{"compound": "AlAsGaP", "space_group": "Cm", "system": "(010) slab, film 5.9 angstroms in thickness", "method": "r2SCAN+D4", "calculated band-gap energy [eV]": 0.68}
{"compound": "BeCdHgSe3", "space_group": "P3m1", "system": "(11-20) slab, film 4.1 angstroms in thickness", "method": "HSE", "calculated band-gap energy [eV]": 2.91}
{"compound": "IrRu", "space_group": "P-6m2", "system": "(11-20) slab, film 9.6 angstroms in thickness", "method": "rVV10", "calculated band-gap energy [eV]": 0.00}
{"compound": "SnGeS2Se2", "space_group": "Pm", "system": "sheet, 2 layers", "method": "r2SCAN+rVV10", "calculated band-gap energy [eV]": 0.44}
{"compound": "F7GaNa2Ni", "space_group": "Imma", "method": "HSE", "remark": "not the ground state", "calculated band-gap energy [eV]": 5.66}
{"compound": "Bi2Te3", "space_group": "R-3m", "system": "2D form, 2-layer", "method": "HSE06@PBE", "calculated band-gap energy [eV]": 0.83, "measured": "Bi2Te3 (R-3m): band gap = 0.5 eV (film, 1 layer, In situ ARPES)"}
{"compound": "LaAgO2", "space_group": "P63/mmc", "system": "(11-20) surface, 3.8 Å film", "method": "PBE+D3(BJ)", "calculated band-gap energy [eV]": 2.94}
{"compound": "AlN2Sc", "space_group": "Pmn2_1", "method": "r²SCAN", "calculated band-gap energy [eV]": 2.21}
{"compound": "In3NP2", "space_group": "P3m1", "system": "(11-20) slab, film 3.9 angstroms in thickness", "method": "HSE06+D3(BJ)", "calculated band-gap energy [eV]": 2.55}
{"compound": "B2NbTi", "space_group": "Amm2", "system": "(010) slab, film 9.8 angstroms in thickness", "method": "GGA-PBEsol", "calculated band-gap energy [eV]": 0.00}
{"compound": "Al4GaIn3O12", "space_group": "R3", "method": "HSE06@PBE", "calculated band-gap energy [eV]": 4.38}
{"compound": "O8Si3Sn", "space_group": "C2", "method": "GGA-PBEsol", "calculated band-gap energy [eV]": 3.52}
{"compound": "Hg3Li", "space_group": "P6_3/mmc", "system": "(0001) slab, film 12.0 angstroms in thickness", "method": "GGA-PBE", "calculated band-gap energy [eV]": 0.00, "measured": "bulk Hg3Li (DO_19, P63/mmc): band gap = 0 eV (a metal, no gap)"}
{"compound": "valentinite (O3Sb2)", "system": "(001) slab, film 8.1 angstroms in thickness", "method": "GGA-PBE", "calculated band-gap energy [eV]": 2.06, "measured": "O3Sb2 (Pccn): optical gap = 3.32 eV (taking the transition as direct, at an unstated temperature, by diffuse reflectance, on a powder)"}
{"compound": "F4Sn", "space_group": "I4/mmm", "method": "LDA", "calculated band-gap energy [eV]": 3.47}
{"compound": "MoS4W", "space_group": "Cm", "system": "2D form, 1L", "method": "LDA", "calculated band-gap energy [eV]": 1.78, "measured": "MoS4W (alloy, P63/mmc): band gap = 2.2 eV (1 layer, 300 K, scanning tunnelling spectroscopy)"}
{"compound": "orthorhombic perovskite F3NaZn", "system": "(001) slab, film 5.4 angstroms in thickness", "method": "GGA-PBEsol", "calculated band-gap energy [eV]": 3.93}
{"compound": "AlGaN2", "space_group": "P3m1", "system": "(11-20) slab, film 7.9 angstroms in thickness", "method": "HSE06@PBE", "calculated band-gap energy [eV]": 3.44}
{"compound": "rock-salt SrTe", "space_group": "Fm-3m", "method": "HSE06+D3(BJ)", "calculated band-gap energy [eV]": 2.53, "measured": "smallest direct gap = 3.6 eV (optical spectroscopy)"}
{"compound": "O4PbSi", "space_group": "Pmn2_1", "method": "HSE", "calculated band-gap energy [eV]": 1.76}
{"compound": "F6Na2Ni", "space_group": "Fm-3m", "method": "HSE", "calculated band-gap energy [eV]": 3.99}
{"compound": "zinc-blende GeSi", "method": "HSEsol", "calculated band-gap energy [eV]": 1.04, "measured": "Si0.5Ge0.5 (alloy, amorphous): optical gap = 1.45 eV (film, hydrogenated a-Si,Ge:H, about 50 at.% Ge, glow discharge, Tauc plot)"}
{"compound": "GeSe", "system": "2D form", "method": "HSE", "calculated band-gap energy [eV]": 1.20}
{"compound": "AsCsF6", "space_group": "R-3", "system": "(11-20) slab, film 3.7 angstroms in thickness", "method": "GGA-PBE", "calculated band-gap energy [eV]": 5.86}